Sr2Tl2NP [Pmmm] / PBE / formation energy per atom -0.19 eV atom⁻¹
ZrScPb2 [Pmmm] / PET-OMat-S (machine-learned potential) / formation energy per atom -0.21 eV atom⁻¹
Na2KS3 [Amm2] / PBE / formation energy per atom -0.85 eV atom⁻¹
BaSr2Sn3O9 [P4/mmm] / r²SCAN+rVV10 (remark: doubtful: it includes the strain energy of another functional's geometry) / formation energy per atom -2.57 eV atom⁻¹
TiCu [P-6m2] / PBEsol / formation energy per atom 0.10 eV atom⁻¹ [experiment: TiCu (P4/nmm): formation enthalpy = -22.25 kJ/mol (calorimetry)]
CdZnO2 [P3m1] / r²SCAN (remark: doubtful: it includes the strain energy of another functional's geometry) / formation energy per atom -1.36 eV atom⁻¹
rock salt CuO / MACE-MPA-0 (machine-learned potential) (remark: doubtful: it includes the strain energy of another functional's geometry) / formation energy per atom -0.55 eV atom⁻¹ [experiment: CuO (C2/c): formation enthalpy = -157 kJ/mol, or -0.814 eV/atom (298 K)]
WMoS3Se [Cm] / MACE-MPA-0 (machine-learned potential) (remark: doubtful: it includes the strain energy of another functional's geometry) / formation energy per atom -0.75 eV atom⁻¹
AgPtFeF6 [P-31c] / PBE+U / formation energy per atom -1.73 eV atom⁻¹
PbSiSb2 [R3m] / PET-OMat-S (machine-learned potential) / formation energy per atom 0.31 eV atom⁻¹
YAlBN3 [P3m1] / r²SCAN / formation energy per atom -0.81 eV atom⁻¹
MoSiAs [P4/nmm] / AM05 / formation energy per atom -0.33 eV atom⁻¹
Ga5AlAs5Sb [P3m1] / PBEsol / formation energy per atom -0.27 eV atom⁻¹
YBaCuFeO5 [P4mm] / PBE (remark: doubtful: it includes the strain energy of another functional's geometry) / formation energy per atom -2.06 eV atom⁻¹
Ti2MoPtSi4 [Pm] / PBEsol / formation energy per atom -0.55 eV atom⁻¹
GeZn5O6 [P3m1] / PBE / formation energy per atom -1.29 eV atom⁻¹
high-temperature hexagonal CsCuCl3 / PBE / formation energy per atom -1.13 eV atom⁻¹
NbSn2S5Se [P3m1] / optB88-vdW (remark: doubtful: it includes the strain energy of another functional's geometry) / formation energy per atom -0.60 eV atom⁻¹
Mg2NbTe2 [P6_3/mmc] / PET-OMat-S (machine-learned potential) (remark: doubtful: it includes the strain energy of another functional's geometry) / formation energy per atom 0.25 eV atom⁻¹
HfNb7N8 [P2/m] / WC / formation energy per atom -1.49 eV atom⁻¹
Ge2Sb2STe4 [R3m] / r²SCAN+rVV10 (remark: doubtful: it includes the strain energy of another functional's geometry) / formation energy per atom -0.08 eV atom⁻¹
Mg3Zn2S3Se2 [R3m] / PBEsol / formation energy per atom -1.11 eV atom⁻¹
AlNbTe2 [P-3m1] / MACE-MPA-0 (machine-learned potential) / formation energy per atom -0.12 eV atom⁻¹
TaNb2N3 [Amm2] / LDA (remark: doubtful: it includes the strain energy of another functional's geometry) / formation energy per atom -1.53 eV atom⁻¹